Relaxed structures from a DFT study of β-Ga2O3 (C2/m) with Mn on 4.17% of the Ga sites (1.6×10²¹ cm⁻³); periodic array of neutral dopants, site beside 6 O, at the undoped r2SCAN lattice

They can include metastable forms, forms that only their symmetry keeps from distorting, and reference structures, such as a clean host or a free molecule. Many lattices were held, and may come from another functional.

A doped cell (23 Ga, 1 Mn and 36 O atoms, net moment 4 μB), relaxed in r2SCAN on the undoped crystal's lattice:
60
Lattice="4.7396 4.5596 5.6432 -4.7396 4.5596 -5.6432 -7.5168 4.5596 5.6385" pbc="T T T"
Ga -4.034 4.57 -3.976
O -3.583 4.559 -2.197
Ga -6.833 7.616 -1.662
O -5.815 6.106 -1.387
Ga -3.915 6.086 -1.045
O -2.037 3.04 -0.355
O -8.171 7.618 -0.361
O -2.037 6.072 -0.334
O -10.232 9.111 0.341
O -4.098 4.554 0.36
O -4.09 7.605 0.356
Ga -2.199 1.531 1.037
Ga -8.327 6.071 1.003
Ga -2.203 7.604 1.046
Ga -2.207 4.563 1.056
Ga -8.35 9.089 1.071
O -0.285 1.535 1.371
O -0.294 4.564 1.39
O -6.422 6.075 1.369
O -0.297 7.609 1.382
O -6.431 9.102 1.379
Ga 0.712 3.05 1.677
Ga -5.434 4.554 1.66
Ga 0.703 6.09 1.664
Ga -5.421 7.59 1.666
O -2.565 3.043 2.206
O -2.573 6.087 2.213
O -8.702 7.552 2.201
O -2.56 9.132 2.187
O -8.755 10.521 2.259
O 1.194 3.051 3.446
O -4.955 4.554 3.431
O 1.176 6.085 3.438
O -4.948 7.587 3.443
O -4.981 10.656 3.412
Ga -2.099 6.097 3.985
Ga -8.221 7.578 3.972
Ga -2.078 9.151 3.957
Ga -8.219 10.596 3.992
O -1.098 4.577 4.271
O -7.223 6.057 4.258
O -1.107 7.617 4.278
O -7.206 9.083 4.292
O -7.238 12.137 4.255
Ga 0.814 4.568 4.597
Ga -5.318 6.065 4.592
Ga 0.81 7.603 4.597
Ga -5.295 9.133 4.571
Ga -5.327 12.156 4.591
O -3.434 9.227 5.21
O 2.703 4.567 5.281
O -3.429 6.084 5.308
O 0.636 6.089 5.993
O -5.45 7.6 6.017
O -5.493 10.645 5.986
Mn -3.603 7.578 6.673
O -1.722 7.596 7.026
Ga -0.706 6.071 7.288
O -3.943 9.099 7.816
Ga -3.487 9.098 9.605

A doped cell (23 Ga, 1 Mn and 36 O atoms, net moment 2 μB), relaxed in r2SCAN on the undoped crystal's lattice:
60
Lattice="4.7396 4.5596 5.6432 -4.7396 4.5596 -5.6432 -7.5168 4.5596 5.6385" pbc="T T T"
Ga -4.039 4.561 -3.98
O -3.561 4.561 -2.206
Ga -6.833 7.599 -1.665
O -5.835 6.078 -1.377
Ga -3.926 6.077 -1.041
O -2.038 3.04 -0.354
O -2.035 6.075 -0.355
O -8.169 7.599 -0.359
O -10.229 9.119 0.343
O -4.1 4.554 0.355
O -4.091 7.599 0.358
Ga -2.201 1.522 1.046
Ga -2.201 4.557 1.046
Ga -8.334 6.078 1.042
Ga -2.202 7.599 1.044
Ga -8.334 9.121 1.042
O -0.287 1.528 1.377
O -0.287 4.552 1.377
O -6.422 6.085 1.379
O -0.296 7.599 1.382
O -6.422 9.113 1.379
Ga 0.72 3.04 1.679
Ga -5.442 4.556 1.656
Ga 0.701 6.078 1.663
Ga -5.419 7.599 1.671
O -2.564 3.04 2.204
O -2.565 6.078 2.203
O -8.703 7.599 2.201
O -2.565 9.121 2.203
O -8.686 10.656 2.175
O -4.955 4.554 3.427
O 1.179 6.078 3.438
O -4.949 7.599 3.448
O -4.955 10.645 3.427
O 1.183 3.04 3.451
Ga -2.097 6.081 3.98
Ga -8.223 7.599 3.973
Ga -2.097 9.118 3.98
Ga -8.229 10.646 3.954
O -1.096 4.561 4.266
O -7.226 6.076 4.256
O -1.097 7.599 4.266
O -7.226 9.123 4.256
O -7.227 12.159 4.262
Ga 0.814 4.562 4.602
Ga -5.315 6.069 4.59
Ga 0.815 7.599 4.594
Ga -5.315 9.129 4.59
Ga -5.32 12.159 4.594
O 2.705 4.564 5.288
O -3.427 6.07 5.297
O -3.427 9.129 5.297
O 0.64 6.085 5.998
O -5.451 7.599 6.011
O -5.489 10.639 5.986
Mn -3.599 7.599 6.627
O -1.722 7.599 7.01
Ga -0.703 6.083 7.3
O -3.947 9.103 7.818
Ga -3.49 9.112 9.597

A doped cell (23 Ga, 1 Mn and 36 O atoms, net moment 4 μB), relaxed in r2SCAN on the undoped crystal's lattice:
60
Lattice="4.7396 4.5596 5.6432 -4.7396 4.5596 -5.6432 -7.5168 4.5596 5.6385" pbc="T T T"
Ga -4.017 4.554 -3.964
O -3.549 4.558 -2.183
Ga -6.812 7.599 -1.659
O -5.842 6.069 -1.339
Ga -3.941 6.055 -0.992
O -2.031 6.085 -0.352
O -8.16 7.599 -0.36
O -2.014 3.04 -0.338
O -10.222 9.114 0.336
O -4.075 4.554 0.374
O -4.091 7.599 0.392
Ga -8.351 6.077 1.031
Ga -8.351 9.121 1.031
Ga -2.143 1.529 1.061
Ga -2.143 4.551 1.061
Ga -2.191 7.599 1.054
O -0.234 1.522 1.397
O -0.234 4.558 1.397
O -6.448 6.065 1.382
O -0.279 7.599 1.382
O -6.448 9.134 1.382
Ga -5.46 7.599 1.646
Mn 0.886 3.04 1.716
Ga -5.423 4.558 1.661
Ga 0.723 6.085 1.68
O -2.539 3.04 2.212
O -2.534 6.071 2.204
O -8.71 7.599 2.197
O -2.534 9.127 2.204
O -8.764 10.669 2.179
O -4.943 4.555 3.429
O -4.94 7.599 3.395
O -4.943 10.644 3.429
O 1.062 3.04 3.52
O 1.191 6.081 3.46
Ga -2.084 6.085 3.979
Ga -8.219 7.599 3.972
Ga -2.084 9.114 3.979
Ga -8.24 10.646 3.952
O -7.235 6.065 4.22
O -7.235 9.134 4.22
O -7.229 12.159 4.232
O -1.102 4.57 4.304
O -1.083 7.599 4.282
Ga -5.324 6.08 4.556
Ga 0.833 7.599 4.613
Ga -5.324 9.119 4.556
Ga -5.318 12.159 4.594
Ga 0.799 4.584 4.652
O 2.709 4.554 5.292
O -3.429 6.088 5.278
O -3.429 9.111 5.278
O -5.513 7.599 5.867
O 0.665 6.085 6.017
O -5.483 10.645 5.979
Ga -3.578 7.599 6.636
O -1.688 7.599 7.022
Ga -0.683 6.081 7.304
O -4.025 9.09 7.822
Ga -3.501 9.112 9.595

A doped cell (23 Ga, 1 Mn and 36 O atoms, net moment 4 μB), relaxed in r2SCAN on the undoped crystal's lattice:
60
Lattice="4.7396 4.5596 5.6432 -4.7396 4.5596 -5.6432 -7.5168 4.5596 5.6385" pbc="T T T"
Ga -4.032 4.56 -3.981
O -3.571 4.557 -2.203
Ga -6.828 7.599 -1.662
O -5.818 6.085 -1.383
Ga -3.916 6.078 -1.044
O -2.033 3.04 -0.357
O -8.17 7.599 -0.366
O -2.032 6.068 -0.348
O -10.23 9.11 0.337
O -4.101 4.549 0.355
O -4.083 7.599 0.356
Ga -2.198 1.525 1.045
Ga -2.198 4.554 1.045
Ga -8.336 6.091 1.033
Ga -2.197 7.599 1.045
Ga -8.336 9.108 1.033
O -0.282 1.528 1.379
O -0.282 4.552 1.379
O -6.423 6.089 1.368
O -0.293 7.599 1.38
O -6.423 9.11 1.368
Ga -5.445 4.561 1.645
Ga 0.718 3.04 1.684
Ga 0.708 6.079 1.663
Ga -5.416 7.599 1.665
O -2.557 3.04 2.205
O -2.56 6.076 2.198
O -8.696 7.599 2.2
O -2.56 9.123 2.198
O -8.712 10.578 2.216
O -4.972 4.543 3.413
O 1.169 6.083 3.44
O -4.946 7.599 3.443
O -4.972 10.655 3.413
O 1.204 3.04 3.45
Ga -2.083 6.07 3.969
Ga -8.214 7.599 3.97
Ga -2.083 9.129 3.969
Ga -8.217 10.623 3.976
O -1.079 4.554 4.26
O -7.205 6.089 4.28
O -1.104 7.599 4.279
O -7.205 9.109 4.28
O -7.239 12.159 4.253
Ga 0.824 4.561 4.599
Ga -5.296 6.06 4.577
Ga 0.812 7.599 4.594
Ga -5.296 9.139 4.577
Ga -5.328 12.159 4.588
O 2.708 4.571 5.295
O -3.43 6.018 5.25
O -3.43 9.18 5.25
O 0.639 6.09 5.998
O -5.427 7.599 6.035
O -5.491 10.648 5.98
Mn -3.606 7.599 6.679
O -1.74 7.599 7.022
Ga -0.706 6.078 7.289
O -3.972 9.18 7.859
Ga -3.478 9.135 9.619
